Simulation summary

Zn4OS3 (Pmn21, orthorhombic) was studied in SevenNet-l3i5 (machine-learned potential), where its volume equals 18 A^3/atom.
GaIrSrBa (R3m, rhombohedral) was studied in r2SCAN+rVV10, where its volume equals 34 A^3/atom.
Within LDA, ZnCo2Si (Cmmm, orthorhombic) is found to have a volume of 11 A^3/atom.
AlCuPt2 (I4/mmm, tetragonal) was studied in r2SCAN+rVV10, where its volume equals 14 A^3/atom.
Pb3SrS4 (R-3m, rhombohedral) was studied in SevenNet-0 (machine-learned potential), where its volume equals 27 A^3/atom.
Within WC, ordered Al0.6In0.4As (Imm2, orthorhombic) is found to have a volume of 25 A^3/atom.
Within PET-OMat-S (machine-learned potential), TaNb3Mo4 (Pmmm) (-0.8% uniaxial strain along [010]) is found to have a volume of 17 A^3/atom.
Within LDA, AgHf5 (P4/mmm, tetragonal) is found to have a volume of 20 A^3/atom.
CuAgLa2Si2 (P-6m2, hexagonal) was studied in HSEsol+SOC, where its volume equals 22 A^3/atom.
Within r2SCAN+SOC, ordered NbAs0.125P0.875 (Cmm2, orthorhombic) is found to have a volume of 16 A^3/atom.
Within PBEsol, Ba2Ir2AgRhB4 (C222) is found to have a volume of 17 A^3/atom.
Cd2BeTe3 (P3m1, trigonal) (+2.4% biaxial strain in the (0001) plane) was studied in PBEsol+D3(BJ), where its volume equals 30 A^3/atom.
Within PBEsol, Fr6Se2IBr (P-6m2, hexagonal) (+2% biaxial strain in the (0001) plane) is found to have a volume of 58 A^3/atom.
Within LDA, CuY3S6 (P-1, triclinic) is found to have a volume of 20 A^3/atom.
Within PET-OMat-S (machine-learned potential), Ga3La4Si5 (Cm, monoclinic) is found to have a volume of 22 A^3/atom.
Sc3Hf2AlRh6 (Immm) was studied in r2SCAN, where its volume equals 16 A^3/atom.
Sn3SSe2 (C2/c) was studied in PBEsol, where its volume equals 25 A^3/atom.
Ca3SrBaO5 (Cm, monoclinic) was studied in PBEsol, where its volume equals 16 A^3/atom.
In the lab, unstrained CaSiO3 (C2/c) shows a volume of 13.27 Å³/atom (diffraction). two-layer pseudowollastonite (CaSiO3) (+1% biaxial strain in the (001) plane) was studied in PBEsol, where its volume equals 13 A^3/atom.
Within r2SCAN+D4+SOC, ThCaRb2O4 (P2/m, monoclinic) (+1.2% biaxial strain in the (010) plane) is found to have a volume of 19 A^3/atom.
In experiments on unstrained Al2BaO4 (P6322), the volume is 14.88 Å³/atom (diffraction). Within rigid-ion Morse (force field), Al2BaO4 (C2, monoclinic) (-1.2% uniaxial strain along [001]) is found to have a volume of 15 A^3/atom.
Within MACE-MPA-0 (machine-learned potential), RbNaSb2S4 (C2) (remark: doubtful: it relaxed to a cell whose proportions differ from the given one's by over 8%) is found to have a volume of 31 A^3/atom.
Within PBEsol, ordered ScTe0.5S0.5 (R3m, rhombohedral) (+1% biaxial strain in the (11-20) plane) is found to have a volume of 21 A^3/atom.
Cu2PS4 (I-42m, tetragonal) (+1.2% biaxial strain in the (001) plane) was studied in HSE06, where its volume equals 20 A^3/atom.